CuPd3O4 (space group Pmna), temperature: 300 | Boltzmann equation in the hybrid HSE06 (remark: without scattering by spins) | average lattice thermal conductivity at 300 K (HSE06) 73.1 W/m-K | smallest eigenvalue of κ_lat (HSE06, phonon BTE, T = 300 K) 67.18 W/m-K | lattice thermal conductivity anisotropy ratio κ_max/κ_min at 300 K (BTE, HSE06) 1.14
HgBe5I12 (space group C2), temperature: 300 | Boltzmann equation in the hybrid HSE06 | average lattice thermal conductivity at 300 K (HSE06) 0.27 W/m-K | smallest eigenvalue of κ_lat (HSE06, phonon BTE, T = 300 K) 0.21 W/m-K | lattice thermal conductivity anisotropy ratio κ_max/κ_min at 300 K (BTE, HSE06) 1.81 | phonon ⟨Γ/ω⟩ at 300 K (HSE06, BTE) 4.70 % | off-diagonal fraction κ_OD/κ_L at 300 K from phonon Boltzmann transport at the HSE06 level 34.00 %
RaSnO3 (space group Pm-3m), temperature: 300 | Boltzmann equation in the hybrid HSE06 | average lattice thermal conductivity at 300 K (HSE06) 9.4 W/m-K | smallest eigenvalue of κ_lat (HSE06, phonon BTE, T = 300 K) 9.44 W/m-K | lattice thermal conductivity anisotropy ratio κ_max/κ_min at 300 K (BTE, HSE06) 1.00 | phonon ⟨Γ/ω⟩ at 300 K (HSE06, BTE) 2.00 % | off-diagonal fraction κ_OD/κ_L at 300 K from phonon Boltzmann transport at the HSE06 level 2.46 %
HoCu3CrTi3O12 (space group R-3), temperature: 300 | Boltzmann equation in the hybrid HSE06 (remark: without scattering by spins) | average lattice thermal conductivity at 300 K (HSE06) 3.43 W/m-K | smallest eigenvalue of κ_lat (HSE06, phonon BTE, T = 300 K) 3.41 W/m-K | lattice thermal conductivity anisotropy ratio κ_max/κ_min at 300 K (BTE, HSE06) 1.01
RbTaO3 (space group R-3), temperature: 300 | Boltzmann equation in the hybrid HSE06 | average lattice thermal conductivity at 300 K (HSE06) 2.99 W/m-K | smallest eigenvalue of κ_lat (HSE06, phonon BTE, T = 300 K) 1.28 W/m-K | lattice thermal conductivity anisotropy ratio κ_max/κ_min at 300 K (BTE, HSE06) 2.99 | phonon ⟨Γ/ω⟩ at 300 K (HSE06, BTE) 2.68 % | off-diagonal fraction κ_OD/κ_L at 300 K from phonon Boltzmann transport at the HSE06 level 7.99 %
CuP2 (space group P21/c), temperature: 300 | Boltzmann equation in the hybrid HSE06 | average lattice thermal conductivity at 300 K (HSE06) 3.3 W/m-K | smallest eigenvalue of κ_lat (HSE06, phonon BTE, T = 300 K) 2.80 W/m-K | lattice thermal conductivity anisotropy ratio κ_max/κ_min at 300 K (BTE, HSE06) 1.42 | mean relative phonon linewidth at 300 K (HSE06) 2.7 % | off-diagonal fraction κ_OD/κ_L at 300 K from phonon Boltzmann transport at the HSE06 level 5.00 %; vs experimental value: thermal conductivity 4.66 W/(m K) (single crystal, in the basal plane, 300 K, less the electrons' part, steady-state comparative method)
Cs6Cu2Si2Te7Se (space group Cm), temperature: 300 | Boltzmann equation in the hybrid HSE06 | average lattice thermal conductivity at 300 K (HSE06) 0.23 W/m-K | smallest eigenvalue of κ_lat (HSE06, phonon BTE, T = 300 K) 0.16 W/m-K | lattice thermal conductivity anisotropy ratio κ_max/κ_min at 300 K (BTE, HSE06) 2.18 | phonon ⟨Γ/ω⟩ at 300 K (HSE06, BTE) 7.12 % | off-diagonal fraction κ_OD/κ_L at 300 K from phonon Boltzmann transport at the HSE06 level 37.41 %
Ga2OF4 (space group P-1), temperature: 300 | Boltzmann equation in the hybrid HSE06 | average lattice thermal conductivity at 300 K (HSE06) 1.86 W/m-K | smallest eigenvalue of κ_lat (HSE06, phonon BTE, T = 300 K) 1.20 W/m-K | lattice thermal conductivity anisotropy ratio κ_max/κ_min at 300 K (BTE, HSE06) 2.34 | mean relative phonon linewidth at 300 K (HSE06) 6.9 % | off-diagonal fraction κ_OD/κ_L at 300 K from phonon Boltzmann transport at the HSE06 level 35.00 %
LaNdO2(O2) (space group Cm), temperature: 300 | Boltzmann equation in the hybrid HSE06 | average lattice thermal conductivity at 300 K (HSE06) 8.4 W/m-K | smallest eigenvalue of κ_lat (HSE06, phonon BTE, T = 300 K) 6.48 W/m-K | lattice thermal conductivity anisotropy ratio κ_max/κ_min at 300 K (BTE, HSE06) 1.46 | phonon ⟨Γ/ω⟩ at 300 K (HSE06, BTE) 1.97 % | off-diagonal fraction κ_OD/κ_L at 300 K from phonon Boltzmann transport at the HSE06 level 2.05 %
SnGeO4 (space group Cmmm), temperature: 300 | Boltzmann equation in the hybrid HSE06 | average lattice thermal conductivity at 300 K (HSE06) 33.4 W/m-K | smallest eigenvalue of κ_lat (HSE06, phonon BTE, T = 300 K) 25.85 W/m-K | lattice thermal conductivity anisotropy ratio κ_max/κ_min at 300 K (BTE, HSE06) 1.56 | phonon ⟨Γ/ω⟩ at 300 K (HSE06, BTE) 1.06 % | off-diagonal fraction κ_OD/κ_L at 300 K from phonon Boltzmann transport at the HSE06 level 0.84 %
AlAs, temperature: 300 | Boltzmann equation in the hybrid HSE06 | average lattice thermal conductivity at 300 K (HSE06) 97.9 W/m-K | smallest eigenvalue of κ_lat (HSE06, phonon BTE, T = 300 K) 97.91 W/m-K | lattice thermal conductivity anisotropy ratio κ_max/κ_min at 300 K (BTE, HSE06) 1.00 | phonon ⟨Γ/ω⟩ at 300 K (HSE06, BTE) 0.25 % | off-diagonal fraction κ_OD/κ_L at 300 K from phonon Boltzmann transport at the HSE06 level 0.32 %; vs experimental value: thermal conductivity 98 W/(m K) (300 K)
delafossite CuRhO2 (space group R-3m), temperature: 300 | Boltzmann equation in the hybrid HSE06 | average lattice thermal conductivity at 300 K (HSE06) 111.9 W/m-K | smallest eigenvalue of κ_lat (HSE06, phonon BTE, T = 300 K) 100.44 W/m-K | lattice thermal conductivity anisotropy ratio κ_max/κ_min at 300 K (BTE, HSE06) 1.17 | phonon ⟨Γ/ω⟩ at 300 K (HSE06, BTE) 0.36 % | off-diagonal fraction κ_OD/κ_L at 300 K from phonon Boltzmann transport at the HSE06 level 0.07 %
Mg4VO5 (space group P-3m1), temperature: 300 | Boltzmann equation in the hybrid HSE06 (remark: without scattering by spins) | average lattice thermal conductivity at 300 K (HSE06) 22.2 W/m-K | smallest eigenvalue of κ_lat (HSE06, phonon BTE, T = 300 K) 17.18 W/m-K | lattice thermal conductivity anisotropy ratio κ_max/κ_min at 300 K (BTE, HSE06) 1.44
Cu2Ta4O11 (space group C2/c), temperature: 300 | Boltzmann equation in the hybrid HSE06 | average lattice thermal conductivity at 300 K (HSE06) 2.58 W/m-K | mean relative phonon linewidth at 300 K (HSE06) 3.0 % | off-diagonal fraction κ_OD/κ_L at 300 K from phonon Boltzmann transport at the HSE06 level 25.24 %
MgSc2O4 (space group Fd-3m), temperature: 300 | Boltzmann equation in the hybrid HSE06 | average lattice thermal conductivity at 300 K (HSE06) 23.1 W/m-K | smallest eigenvalue of κ_lat (HSE06, phonon BTE, T = 300 K) 23.13 W/m-K | lattice thermal conductivity anisotropy ratio κ_max/κ_min at 300 K (BTE, HSE06) 1.00 | phonon ⟨Γ/ω⟩ at 300 K (HSE06, BTE) 1.10 % | off-diagonal fraction κ_OD/κ_L at 300 K from phonon Boltzmann transport at the HSE06 level 2.93 %
Li2BaW2O8 (space group C2/c), temperature: 300 | Boltzmann equation in the hybrid HSE06 | average lattice thermal conductivity at 300 K (HSE06) 1.59 W/m-K | smallest eigenvalue of κ_lat (HSE06, phonon BTE, T = 300 K) 1.36 W/m-K | lattice thermal conductivity anisotropy ratio κ_max/κ_min at 300 K (BTE, HSE06) 1.48 | phonon ⟨Γ/ω⟩ at 300 K (HSE06, BTE) 3.46 % | off-diagonal fraction κ_OD/κ_L at 300 K from phonon Boltzmann transport at the HSE06 level 15.99 %